Computed values

According to r2SCAN meta-GGA, NbAlLu4O10 (Cc, no. 9) has a calculated band gap of 3.94 eV. According to DFT (PBEsol), CuZrWO6 (P42nm) (+1% biaxial strain in the (110) plane) has a calculated band gap of 0.00 eV. At the PBE+D3(BJ) level, In2Ga2N3Sb (Pm) shows a calculated band gap of 0.00 eV. Experimentally, SiC (3C, F-43m) at ambient pressure has a band gap of 2.3 eV (indirect). At the GW (G0W0 from PBE) level, β-silicon carbide (2.5 GPa) shows a calculated band gap of 2.23 eV. At the PBE+D3(BJ) level, B2NP (P-6m2, no. 187) (1.5 GPa) shows a calculated band gap of 0.00 eV. At the HSEsol level, Ge3Si5 (Pm, no. 6) (uniaxial strain ε = -1.6% along [100]) shows a calculated band gap of 0.59 eV. At the PBE0 level, orthorhombic perovskite rubidium niobate shows a calculated band gap of 4.27 eV. At the HSE06+D3(BJ) level, Na3Cl2Br (P-6m2, no. 187) shows a calculated band gap of 5.22 eV. Experimentally, NiO (R-3m) has a band gap of 4.0 eV (powder, O K-edge x-ray emission and absorption). According to r2SCAN meta-GGA, NiO (R-3m) has a calculated band gap of 2.31 eV. At the optB88-vdW level, Co4GeSi3 (R3) (+1% uniaxial strain along [1-100]) shows a calculated band gap of 0.00 eV. At the GW (G0W0 from PBE) level, TiHfSrBaO6 (F-43m, no. 216) shows a calculated band gap of 4.04 eV. Experiment gives AgBiSe2 (P-3m1) a band gap of 0.6 eV (at an unstated temperature). At the revPBE+D3(BJ) level, silver bismuth selenide (AgBiSe2) (I4_1/amd, no. 141) shows a calculated band gap of 0.00 eV. Measurements on HfO2 (phase not stated) find a band gap of 5.55 eV. According to PBE0@PBE, cubic HfO2 (Fm-3m) has a calculated band gap of 6.36 eV. At the HSE06@PBE level, ZnSnN2 (R-3m) (on the lattice of ZnGeN2) shows a calculated band gap of 2.78 eV. According to DFT (PBE), Mo2Si3C5 (P3m1, no. 156) has a calculated band gap of 0.00 eV. According to SCAN, GeSi3 (P3m1, no. 156) has a calculated band gap of 0.58 eV. According to HSE06 hybrid DFT, an isolated sheet of SnTeSe (remark: doubtful: the step to a band edge, which was taken from another method's bands, may not hold here) has a calculated band gap of 0.00 eV. At the HSE06 hybrid DFT level, disilicon dinitride oxide (Si2N2O) (Cmc2_1, no. 36) ((001)-plane biaxial strain: -2.4%) shows a calculated band gap of 6.93 eV. At the DFT (PBE) level, Ba3PBi (P6_3/mmc, no. 194) shows a calculated band gap of 0.00 eV. At the r2SCANh level, HfZr3O8 (P-4m2) shows a calculated band gap of 5.54 eV. According to HSE06@PBE, Sn2Ge2SeTe3 (Cm) has a calculated band gap of 0.51 eV. According to PBE0, Sn3SiGe4 (Cm, no. 8) ((001)-plane biaxial strain: +0.5%) (remark: doubtful: the k-mesh, or the interpolation on it, may be too coarse) has a calculated band gap of 0.47 eV. At the PBE+D3(BJ) level, Na2Li2OSe (R3m) shows a calculated band gap of 1.68 eV. According to HSE06@PBE, HgCd5S6 (P3m1, no. 156) (+1.12% shear deformation between [0001] and [11-20]) has a calculated band gap of 1.55 eV. According to SCAN, Ru2TaN3 (P-3m1, no. 164) (9 GPa) has a calculated band gap of 0.00 eV. According to HSE06 hybrid DFT, an isolated sheet of CdMgCl4 (uniaxially strained in-plane by +4%, normal to a shortest lattice vector, remaining dimensions unchanged) has a calculated band gap of 5.67 eV. According to PBE0@PBE, Mo4S5Se3 (Pm, no. 6) has a calculated band gap of 1.81 eV. At the PW91 level, CoRh (R-3m, no. 166) ((11-20)-plane biaxial strain: +1.2%) shows a calculated band gap of 0.00 eV. According to RPBE, SnGeSi2O8 (Cmm2, no. 35) has a calculated band gap of 1.95 eV. At the r2SCAN meta-GGA level, Rb6ClBr5 (C2/m) shows a calculated band gap of 4.91 eV. According to rSCAN, B2 PtHf has a calculated band gap of 0.00 eV. According to GW (G0W0 from PBE), GaAlYLaO6 (R3, no. 146) ((0001)-plane biaxial strain: +3%) has a calculated band gap of 5.47 eV.